Computed values

[r²SCAN] Pt4S (P-421c): volume = 15.3 Å³/atom
[HSE] V6Cr2Mo3In (Immm), at 6 GPa: volume = 13.5 Å³/atom
[GGA-PBEsol] LaFe2BiO6 (R-3) (remark: not the ground state): volume = 14.8 Å³/atom
[SCAN+rVV10] Zr5Mn3 (P4/mmm): volume = 17.8 Å³/atom
[GGA-PBEsol] Li2ZnGeS4 (Aem2): volume = 19.7 Å³/atom; vs experiment: Li2ZnGeS4 (Pc): volume = 19.84 Å³/atom (296 K, diffraction)
[GGA-PBEsol] La6Mn2InGaS14 (P3), no spin (remark: doubtful: this method may have relaxed the cell to another structure than the given one): volume = 21.7 Å³/atom
[PET-MAD-S 1.6+D3(BJ) (machine-learned potential)] Ga4Al4Se7S (P3m1), +3% biaxial strain in the (0001) plane: volume = 25.2 Å³/atom
[SevenNet-0 (machine-learned potential)] CaZn7O12 (Im-3), +1% biaxial strain in the (001) plane: volume = 11.0 Å³/atom
[PET-MAD-S 1.6 (machine-learned potential)] PtCu3Al3 (R3m): volume = 13.8 Å³/atom
[PET-MAD-S 1.6 (machine-learned potential)] foordite (SnNb2O6), -3.6% uniaxial strain along [100]: volume = 12.8 Å³/atom; vs experiment: unstrained SnNb2O6 (C2/c): volume = 12.87 Å³/atom (diffraction)
[r²SCAN+rVV10+SOC] HfNb3C2P2 (P3m1): volume = 13.9 Å³/atom
[MACE-MPA-0 (machine-learned potential)] K2BaMnV2O8 (P-3m1), -1% biaxial strain in the (11-20) plane: volume = 15.4 Å³/atom; vs experiment: unstrained K2BaMnV2O8 (P-3m1): volume = 15.02 Å³/atom (293 K, diffraction)